{"compound": "C28H16N2", "space_group": "C2/c", "system": "at 6 GPa", "method": "HSE06+D3", "lattice constant a [Å]": 10.01, "b-axis length [Å]": 23.32, "cell parameter along the c axis [Å]": 6.529, "ρ [g/cm^3]": 1.692, "⟨d_NN⟩ [Å]": 1.155, "shortest C nearest-neighbour distance [Å]": 1.072, "expt.": "C28H16N2 (C2/c): a = 11.053, b = 23.965, c = 7.263 Å (190 K, on the paper's own axes)"}
{"compound": "ordered Si0.5Ge0.3Sn0.2", "space_group": "No. 8", "system": "uniaxial strain ε = +1.5% along [001]", "method": "PBEsol", "volume per atom [Å3/atom]": 23.5}
{"compound": "Mn2NiAl3", "space_group": "No. 123", "method": "MACE-MPA-0 (machine-learned potential)", "bulk modulus B [GPa]": 138}
{"compound": "MnO", "space_group": "No. 8", "system": "at 8 GPa", "method": "HSE06", "magnetization M [Bohr magnetons per atom]": 0.00}